{"formula": "rhombohedral B2CaO6Sn", "sg": "#148", "case": "neutral interstitial H, 40-atom simulation cell, with respect to the elemental phases", "xc": "LDA", "remark": "doubtful: it includes the strain energy of another functional's geometry", "energy of formation [eV]": 1.10}
{"formula": "Hf2Pt2GaBi", "sg": "I-42d", "case": "(110) surface, 4.5 Å film", "xc": "LDA", "remark": "doubtful: it includes the strain energy of another functional's geometry", "γ_surf [J m-2]": 1.70}
{"formula": "tetragonal Al6CuIr", "sg": "#123", "case": "neutral Al on the Ir site, 32-atom simulation cell, with respect to the elemental phases", "xc": "r²SCAN+rVV10", "energy of formation [eV]": 1.82}
{"formula": "orthorhombic Ge2NbNi2W", "sg": "#31", "xc": "r²SCAN-L", "electronic density of states near the Fermi level (within about 0.4 eV) [states/eV per atom]": 0.504}
{"formula": "Li3OsO4", "sg": "C2/m", "xc": "PBEsol", "remark": "not the ground state", "mean atomic volume [Å^3/atom]": 8.8}
{"formula": "tetragonal In2N4ScY(100) slab", "sg": "#119", "case": "slab thickness = 11.8 Å", "xc": "r2SCAN", "average nearest-neighbour interatomic distance [Å]": 2.264, "film thickness t from the outermost nuclear positions [Å]": 9.539, "minimum nearest-neighbour distance [Å]": 2.209}
{"formula": "hexagonal GeSb4Te7", "sg": "P-3m1", "case": "Ir substituting for Sb (site 2 of 2), 1 in 12", "xc": "r²SCAN+rVV10", "unit-cell parameter a [Å]": 4.247, "cell length c [Å]": 23.72, "average bond length at the dopant site (6 nearest neighbors) [Å]": 2.712, "ΔV_atom/V_atom [%]": -1.828}
{"formula": "hexagonal Ni3Zn4", "sg": "#176", "case": "neutral interstitial C, 28-atom simulation cell", "xc": "HSE06", "electronic density of states near the Fermi level (within about 0.4 eV) [states/eV per atom]": 0.295}
{"formula": "Mg2Cd2TeS3", "sg": "Cm", "xc": "SOGGA", "bulk modulus K [GPa]": 53}
{"formula": "rhombohedral LiS2Sn(10-10) slab", "sg": "#166", "case": "slab thickness = 6.5 Å", "xc": "LDA", "WF [eV]": 4.82}
{"formula": "tetragonal CoPPd", "sg": "#129", "xc": "r²SCAN+rVV10", "mean atomic volume [Å^3/atom]": 12.3}
{"formula": "Pd5InSe", "sg": "P4/mmm", "case": "Sn substituting for In, 1 in 4", "xc": "r2SCAN", "electronic density of states near the Fermi level (within about 0.4 eV) [states/eV per atom]": 0.442}
{"formula": "Cu2B2S2TeSe", "sg": "C2", "xc": "PET-OMat-S (machine-learned potential)", "transverse sound velocity v_t of the polycrystalline aggregate [km s⁻¹]": 2.932, "Debye characteristic temperature from elastic data [K]": 380.9}
{"formula": "orthorhombic AlGeO5Y", "sg": "#55", "case": "N substituting for O (next to 2 Ge), substituted fraction x = 1/20", "xc": "PBEsol", "substitution energy E_sub [eV]": 5.19}
{"formula": "chalcopyrite cadmium tin phosphide", "sg": "#122", "experimental value": "band gap = 1.17 eV", "xc": "LAK", "calculated largest E_g near the Fermi energy [eV]": 1.255, "calculated E_LUMO − E_HOMO [eV]": 1.255}
{"formula": "trigonal Ni12Si7Zr2", "sg": "#147", "case": "Zn substituting for Si (6-fold site), substituted fraction x = 1/14", "xc": "r2SCAN", "unit-cell parameter a [Å]": 9.181, "cell length c [Å]": 3.533, "average bond length at the dopant site (6 nearest neighbors) [Å]": 2.376, "ΔV_atom/V_atom [%]": 0.467}
{"formula": "tetragonal BiTeU", "sg": "#129", "xc": "PBEsol", "calculated bandgap [eV]": 0.00}
{"formula": "AlGa2Si3P3", "sg": "Cm", "xc": "DD-RSH-CAM", "calculated bandgap [eV]": 1.72}
{"formula": "Nb3Ni2", "sg": "I4/mmm", "xc": "HSE06", "calculated bandgap [eV]": 0.00}
{"formula": "rhombohedral GdO2Rb(11-20) slab", "sg": "#166", "case": "slab thickness = 5.3 Å", "xc": "PBEsol+SOC", "γ_surf [J m-2]": 1.07}
{"formula": "orthorhombic Nb3Ru(001) slab", "sg": "#63", "case": "slab thickness = 4.5 Å", "xc": "MS-B86bl", "electronic density of states near the Fermi level (within about 0.2 eV) [states/eV per atom]": 1.255}
{"formula": "Ti2CrCN2", "sg": "Immm", "case": "neutral N interstitial, 30-atom cell", "xc": "r2SCAN", "electronic density of states near the Fermi level (within about 0.4 eV) [states/eV per atom]": 0.236, "spin polarization near the Fermi level [%]": -27.51, "net μ_spin per cell [Bohr magnetons]": 11.06, "maximum local spin moment [Bohr magnetons]": 2.281}
{"formula": "monoclinic NbPtS4", "sg": "#10", "xc": "rVV10", "mass per unit volume [g/cm^3]": 5.662, "average nearest-neighbour interatomic distance [Å]": 2.464, "average distance from Pt to its 6 nearest neighbors [Å]": 2.461, "average distance from Nb to its 6 nearest neighbors [Å]": 2.505}
{"formula": "trigonal MgPb2S2Se(11-20) slab", "sg": "#156", "case": "slab thickness = 4.1 Å", "xc": "EV93", "ionisation energy [eV]": 4.82}